PBE predicts that orthorhombic Ge2O6Ti (C222) has a highest zone-center phonon frequency of the computed cell of 970.0 1/cm. PBEsol gives Ag substituting for Ni (site 2 of 2) in IrPtNi2Si4 (Pm) (1 in 8) a near-Fermi-level density of states (DOS, window half-width ≈ 0.4 eV) of 0.277 states/eV per atom. When O2V (P42/mnm) is measured, the volume is 9.77 Å³/atom (diffraction). PET-OMAD-S (machine-learned potential) predicts that rutile O2V has a volume of 9.5 Å^3/atom. PBEsol gives neutral silver on the gold site in sylvanite (AgAuTe4) (24-atom simulation cell) an average outward displacement of the defect's nearest neighbors of 0.048 Å and a largest displacement of a host atom of 0.058 Å.